Simulation summary

Crystal  Space group  Case  Method  Remark  Result  observed
SnSi2  I-4m2, No. 119  -1.6% biaxial strain in the (110) plane  PET-MAD-S 1.6 (machine-learned potential)  without LO-TO splitting  highest zone-center phonon 452 cm⁻¹  -
ordered Hf0.5Ti0.5O2  Pmn2_1, No. 31  at 10 GPa  GGA-PBE  -  hole mass (harmonic mean over directions) 1.965 m_e  -
ordered MgS0.875Se0.125  P3m1, No. 156  -  GGA-PBEsol  -  density 2.249 g/cm³; mean distance to the nearest neighbour 2.453 Å; lattice constant a 4.026 Å; lattice constant c 26.19 Å; mean distance from the Mg site to its 4 nearest neighbours 2.462 Å  -
B4 MgO  -  -  HSE06@PBE  -  computed smallest direct gap 5.150 eV  MgO (rock salt, Fm-3m): band gap = 7.83 eV
MnFePd3Ni3  Pmm2, No. 25  +2.4% uniaxial strain along [001]  GGA-PBEsol  -  longest distance from Pd to its first shell of neighbours 2.678 Å; mean transverse strain -0.863 %  -
ordered In0.5Ga0.5Se  P-6m2, No. 187  -  PBE+D4  without LO-TO splitting  highest zone-center phonon 280 cm⁻¹  -
CuCo2Ni  Pmm2, No. 25  +3.38% shear strain between [100] and [001]  GGA-PBE  -  mean distance to the nearest neighbour 2.449 Å; shortest distance from Ni to its first shell of neighbours 2.454 Å; longest distance from Ni to its first shell of neighbours 2.532 Å  -
W2AuAl5  P4/mmm, No. 123  -  EAM (force field)  -  lowest optical phonon at the zone centre (negative if imaginary) 58.62 cm⁻¹  -
antiperovskite Ca3PbO  Pm-3m, No. 221  +1% uniaxial strain along [110]  MACE-MPA-0 (machine-learned potential)  -  lowest optical phonon at the zone centre (negative if imaginary) 80.23 cm⁻¹  -
Sr2ZrPbO6  Amm2, No. 38  -  HSE06 hybrid DFT  -  computed smallest direct gap 2.368 eV  -
B2 NiSi  -  -  GGA-PBE  -  volume 11.4 Å³ per atom  NiSi (Pnma): volume = 12.15 Å³/atom (diffraction)
FeSi-type RuSi  P213  -  AM05  -  computed band gap 0.23 eV  band gap = 0.31 eV (activated resistivity)
ordered Ba0.5Sr0.5TiO3  Fm-3m, No. 225  +2.4% biaxial strain in the (001) plane, other dimensions held  MACE-MPA-0 (machine-learned potential)  -  energy relative to the unstrained cell 17.25 meV/atom; mean in-plane stress, positive in tension 8.488 GPa  -
Hf4Zr2NbN7  C2/m, No. 12  -  WC  -  density of states within about 0.4 eV of the Fermi level 0.331 states/eV per atom  -
NiVO3F  P2_1/m, No. 11  -  PBE+U  -  formation energy -2.14 eV per atom  -
PbLaAlO4  I4mm, No. 107  -  r2SCAN meta-GGA  -  bulk modulus 158 GPa  -
hexagonal K3Sb  -  -  PBE+D3(BJ)  doubtful  hole mass (harmonic mean over directions) 1.338 m_e  -
HfFeSb  Pmc2_1, No. 26  -  GGA-PBE  -  formation energy -0.33 eV per atom  -
ordered GaP0.4As0.6  R3m, No. 160  -4.5% biaxial strain in the (0001) plane  GGA-PBEsol  -  strain normal to the (0001) plane 2.218 %  -
Sr2In2AlPb  P3m1, No. 156  +2.4% uniaxial strain along [1-100]  GGA-PBE  -  volume 30.8 Å³ per atom  -
Ga3P2As  Imm2, No. 44  -  MACE-MPA-0 (machine-learned potential)  -  volume 21.7 Å³ per atom  -
Sr2ZrGeO6  Fm-3m, No. 225  -  r2SCAN meta-GGA  doubtful  hole mass (harmonic mean over directions) 1.190 m_e  -
Cs2ZrF4Cl2  P4/mmm, No. 123  -  GGA-PBE  -  density of states at the Fermi level 0.414 states/eV per atom  -
Sr2CaTi3O9  P4/mmm  at 4.5 GPa  r2SCAN meta-GGA  doubtful  hole mass (harmonic mean over directions) 1.133 m_e  -